Computed values

Q: What does r2SCAN give for LaNbN₂ (lanthanum niobium nitride) in Pnma, no. 62?
A: The atomic volume is 14 Å³ per atom.

Q: What does r2SCAN+rVV10 give for NdPSe4 in P-1?
A: The atomic volume is 28 Å³ per atom.

Task: estimate the r2SCAN result for TiTa2Ru3 in P4/mmm.
Answer: atomic volume 15 Å³ per atom

Task: estimate the r2SCAN+rVV10 result for RbGeAt₃ in P2₁/m, no. 11.
Answer: atomic volume 43 Å³ per atom

Experiment gives Mn3Fe2Ge3O12 (Ia-3d) a volume of 11.04 Å³/atom (diffraction).
Q: What does r2SCAN+U give for Mn₃Fe₂Ge₃O₁₂ in Ia3̄d, no. 230?
A: The atomic volume is 11 Å³ per atom.

Task: estimate the r2SCAN+rVV10 result for CsTiSe₂ (cesium titanium selenide) in C2/c, no. 15.
Answer: atomic volume 34 Å³ per atom

Task: estimate the r2SCAN+U result for CaV(BO₃)₂ in P1̄, no. 2.
Answer: atomic volume 10 Å³ per atom

Q: What does r2SCAN+U give for MnRh₂IrO₈ (manganese rhodium iridium oxide) in Cmmm, no. 65?
A: The atomic volume is 10 Å³ per atom.